sinoite (Si2N2O) (pressurized to 20 GPa) was studied in PBEsol, where its calculated band gap E_g equals 5.50 eV.
ZnMn (space group Pm-3m) was studied in PBE, where its average DOS within approximately ±0.2 eV of the Fermi level equals 0.512 states/eV per atom, its ⟨v_F⟩ equals 2.860 10⁵ m/s, its spin polarization near the Fermi level equals -28.50 % and its maximum local spin moment equals 2.808 μ_B. Experiment gives Mn0.50Zn0.50 (alloy, β1, CsCl type, Pm-3m) an ordered moment of 3.4 μB (for Mn, canted, total Mn moment, neutron diffraction).
Within PBE, cubic perovskite PbSnO3 (optimization started from an orthorhombic Pmmm cell) is found to have a mean atomic volume of 14.1 A^3/atom. When PbSnO3 (Fd-3m) is measured, the volume is 15.39 Å³/atom (diffraction).
Within PBE+D3(BJ), ReSSe (space group P6_3mc) (pressurized to 4 GPa) is found to have a mean atomic volume of 16.7 A^3/atom.
Pb2HfTiO6 (space group P4/mmm) (pressurized to 1.5 GPa) was studied in PBEsol, where its unit-cell parameter a equals 4.024 angstrom, its cell length c equals 7.964 angstrom, its ρ equals 9.486 g/cm^3, its mean distance to the closest neighbouring atom equals 2.132 angstrom, its min. Pb–1NN distance equals 2.766 angstrom and its longest Pb–neighbour distance in the first coordination sphere equals 2.897 angstrom.
Within r²SCAN, NaCl-type CdTe is found to have an average DOS within approximately ±0.2 eV of the Fermi level of 0.339 states/eV per atom and a ⟨v_F⟩ of 5.176 10⁵ m/s.
Within PBE, AsGaY2N4 (space group Pm) is found to have a calculated band gap E_g of 0.65 eV.
La4SbAs3 (space group Pm-3m) was studied in AM05, where its compression modulus equals 62 GPa.